Computed values

WReSe4 in #187 | rev-vdW-DF2 | average volume per atom 20.4 Å³/atom
yttrium orthoaluminate in #148 | WC (remark: doubtful: it includes the strain energy of another functional's geometry) | E_f -3.33 eV per atom; vs lab value: YAlO3 (perovskite, Pnma): formation enthalpy = -1813.4 kJ/mol (298 K)
Sc2InGaO6 in Cm | DFT-PBEsol | hole conductivity effective mass (directional harmonic mean) 2.197 m₀
cubic aluminum nitride in #216 | DFT-PBEsol | calculated band gap Eg 3.18 eV; vs lab value: band gap = 5.34 eV (zinc blende, indirect)
2H-WSe2 in P63/mmc | PBE+D3(BJ) | hole conductivity effective mass (directional harmonic mean) 0.830 m₀; vs lab value: WSe2 (1H monolayer, P63/mmc): hole mass = 0.42 m_e (monolayer, doped, scanning SET compressibility)
ordered Ge0.9Si0.1 in #160, +2.4% (0001) biaxial strain | DFT (LDA) | average volume per atom 22.8 Å³/atom
NbVO4 in I41md | DFT-PBEsol | calculated band gap Eg 0.00 eV
Ba2CuSe3 in P-6, at 1.5 GPa | DFT-PBEsol (remark: doubtful: the average over energy may be far from the value at the Fermi level itself, and can even change the other way) | average DOS within approximately ±0.2 eV of the Fermi level 0.931 states/eV per atom
CdHgZn2Se4 in P3m1 | HSE06@PBE | calculated band gap Eg 0.88 eV
MoSTe in #160, -1.6% (0001) biaxial strain | DFT (LDA) | strain energy per atom 7.717 meV per atom | ⟨σ∥⟩ (tension positive) -3.737 GPa
ilmenite-type ZnGeO3 in R-3 | MACE-MPA-0 (machine-learned potential) | C44 20.66 GPa
CaSrSn2O6 in Pmm2 | DFT-PBE | average volume per atom 13.8 Å³/atom
zincblende Si0.5Ge0.5 | DFT-r2SCAN (remark: without LO-TO splitting) | top zone-centre optical mode 418 1/cm; vs lab value: Si0.5Ge0.5 (diamond-type random alloy, Fd-3m): highest zone-centre phonon = 490 cm⁻¹ (film, 300 K, Raman scattering)
Li2BiAsCl12 in #2 | DFT-PBE | CBM effective mass 1.27 m₀
RbAu5 in P6/mmm, +3.6% shear strain between [1-100] and [11-20] | DFT (LDA) | average DOS within approximately ±0.2 eV of the Fermi level 0.210 states/eV per atom | strain energy per atom 3.203 meV per atom | shearing stress 1.321 GPa
PtMn3 in Pm-3m | r2SCAN+rVV10 (remark: not the ground state) | calculated band gap Eg 0.00 eV; vs lab value: band gap = 0 eV (cubic L1_2, metallic, no gap)
Mg2Zn4SSe5 in #156, -0.8% (0001) biaxial strain | DFT-PBE | out-of-plane strain ε⊥ for the (0001) orientation 0.506 %
Cu2Co3Ni3 in #166, at a pressure of 5 GPa | DFT-PBE | average volume per atom 11.0 Å³/atom
ordered Hf0.75Zr0.25S1.5Se0.5 in #6, +4.5% biaxial strain in (001), no Poisson relaxation | PBE+D3(BJ) | average nearest-neighbor distance ⟨dNN⟩ 2.598 Å | shortest center-to-vertex distance in the Zr coordination polyhedron 2.578 Å | longest Zr bond length in the first coordination shell 2.724 Å
NbMo3Se8 in #25, uniaxial strain ε = +1.5% along [001] | GFN1-xTB (tight binding) (remark: doubtful: it relaxed to a cell whose proportions differ from the given one's by over 8%) | average volume per atom 19.4 Å³/atom
Cd2ZnTe3 in #8, uniaxial strain ε = -1% along [001] | HSE06@PBE | calculated band gap Eg 1.31 eV
Na3BiSe3 in #198 | DFT-PBE | CBM effective mass 0.89 m₀
rutile (titanium dioxide) | DFT-r2SCAN (remark: doubtful: it includes the strain energy of another functional's geometry) | total-energy difference E − E_P6422 -140.2 meV per atom
GeSn2N4 in #6 | DFT-PBE (remark: doubtful) | hole conductivity effective mass (directional harmonic mean) 1.998 m₀
YLi2B2C in I4/mmm | PET-OMat-S (machine-learned potential) | G_VRH 38.13 GPa | modulus of elasticity (Hill average) 98.77 GPa | C11 139.0 GPa | C12 113.6 GPa | C13 12.04 GPa | C33 177.0 GPa
YScAl2O6 in P-3m1, -2.4% biaxial strain in the (10-10) plane | DFT-PBEsol | strain energy per atom 12.66 meV per atom | ⟨σ∥⟩ (tension positive) -7.622 GPa
MgNd in #123 | PET-OMat-S (machine-learned potential) | average volume per atom 29.4 Å³/atom; vs lab value: MgNd (Pm-3m): volume = 28.76 Å³/atom (diffraction)
ordered YIn0.5Ga0.5O3 in #187, at a pressure of 4 GPa | DFT-PBEsol | average volume per atom 12.8 Å³/atom
ordered Sn0.5Si0.25Ge0.25O2 in #65 | DFT-PBEsol | CBM effective mass 0.23 m₀
ZrMoN2 in R-3m, -1.5% biaxial strain in the (10-10) plane | PET-OMat-S (machine-learned potential) | strain energy per atom 4.526 meV per atom | ⟨σ∥⟩ (tension positive) -4.555 GPa
Cd3SeTe2 in #164 | PW91 (remark: doubtful) | average DOS within approximately ±0.2 eV of the Fermi level 0.340 states/eV per atom
Ba3ZrTi2O9 in #123, [110], [001] shear strain component = +1.5% | optB88-vdW | hole conductivity effective mass (directional harmonic mean) 1.264 m₀